Compound; Space group; System; Functional; Remark; Result; experiment
LiRhPdZn; F4̄3m; -; GGA-PBEsol; -; "density of states within about 0.2 eV of the Fermi level 0.529 states/eV per atom; mean Fermi velocity 5.389 10⁵ m/s; shear modulus (Hill average) 54.89 GPa; Young's modulus (Hill average) 146.0 GPa; elastic constant C11 184.9 GPa; elastic constant C12 121.8 GPa"; -
PbGe2Br6; C2/m; -; r²SCAN; without LO-TO splitting; highest zone-center phonon 225 cm⁻¹; -
ordered Cd₀.₈Hg₀.₂Se; R3m; under 2 GPa pressure; PBEsol0+SOC; -; calculated band gap 1.5 eV; -
ThCr2Si2-type LaCo₂P₂; -; under 2 GPa pressure; PBEsol+DMFT; -; "largest lasting moment of a d shell in the paramagnet 0.343 μB; largest instantaneous moment of a d shell 1.406 μB; mass enhancement of the quasiparticles 1.581"; -
In2SnTeO8; Cmmm; -; MACE-MPA-0+D3(BJ) (machine-learned potential); -; bulk modulus 161 GPa; -
SrIr₂O₆; P3̄1m; +3.6% shear, axes [112̄0] and [11̄00]; GGA-PBEsol; -; "density of states within about 0.2 eV of the Fermi level 0.901 states/eV per atom; spin polarisation near the Fermi level 0.47 %; largest spin moment on one atom 0.047 μB; energy relative to the unstrained cell 1.982 meV/atom; shear stress 1.285 GPa"; -
LaCu₂SnGe; I4mm; -; HSE; -; density of states within about 0.2 eV of the Fermi level 0.223 states/eV per atom; -
Ga₂Te₅; I4/m; +2.25% uniaxial deformation along [100], cell otherwise fixed; r²SCAN; -; lowest optical phonon at the zone centre (negative if imaginary) 64.74 cm⁻¹; -
AlScN2; C2/m; +1.5% biaxial strain in the (100) plane; HSE; -; calculated band gap 2.0 eV; -
NiO₂; P6₃mc; +1.5% biaxial (0001) strain at constant perpendicular cell length; r²SCAN+D3(BJ); -; "energy relative to the unstrained cell 6.387 meV/atom; mean in-plane stress, positive in tension 6.791 GPa"; -
Cu₂Bi₂O₂SSe; P4mm; -; MACE-MPA-0+D3(BJ) (machine-learned potential); -; "elastic constant C44 32.21 GPa; Poisson's ratio (Hill average) 0.335"; -
Ca₂CuO₂F₂; I4/mmm; -; PBEsol+DMFT; -; "largest lasting moment of a d shell in the paramagnet 0.778 μB; largest instantaneous moment of a d shell 0.908 μB"; -
Au₂Cu₂SnSb; I4mm; (001) biaxial strain, ε = -1%; r²SCAN+SOC; -; calculated band gap 0.0 eV; -
NaGaAs; C2/m; +3.38% shear strain between [001] and [010]; M06-SX; -; calculated band gap 0.8 eV; -
La₃YO₆; Cm; -; r²SCAN; -; "density 6.355 g/cm³; mean distance to the nearest neighbour 2.343 Å; lattice constant a 13.79 Å; lattice constant b 3.888 Å; lattice constant c 6.684 Å; β of the conventional cell 118.7 °"; -
W; Pm-3n; -; BEEF-vdW; -; volume 16 Å³ per atom; volume 16.42 Å³/atom (diffraction)
Y₄ZrCu; P4/mmm; -; SevenNet-l3i5 (machine-learned potential); -; lowest optical phonon at the zone centre (negative if imaginary) 45.39 cm⁻¹; -
SrNbNO₂; Ima2; -; GGA-PBEsol; -; formation energy -2.4 eV per atom; -
monoclinic WO3; P21/c; -; GGA-PBEsol; -; "lattice constant b 7.508 Å; density 7.030 g/cm³; mean distance to the nearest neighbour 1.798 Å"; b = 7.56 Å (monoclinic P21/n, 300 K, on the paper's own axes), density 7.2 g/cm³ (monoclinic)
HfZr₂Zn₃Al₆; C2/m; -; HSE03+SOC; -; calculated band gap 0.0 eV; -
MgAl₂Se₄; I4̄2m; -; LDA; -; formation energy -1.0 eV per atom; -
Ni7Al; I4/mmm; +0.75% biaxial strain in the (100) plane; GGA-PBEsol; -; "density of states within about 0.2 eV of the Fermi level 1.283 states/eV per atom; spin polarisation near the Fermi level -68.00 %; largest spin moment on one atom 0.479 μB; energy relative to the unstrained cell 0.944 meV/atom; mean in-plane stress, positive in tension 1.826 GPa"; -
Na₃H₂At; I4/mmm; -; GGA-PBEsol; -; static dielectric constant 10; -
HfCu₂; P6/mmm; (0001) biaxial strain, ε = +2.25%; SG4; -; lowest optical phonon at the zone centre (negative if imaginary) 111.3 cm⁻¹; -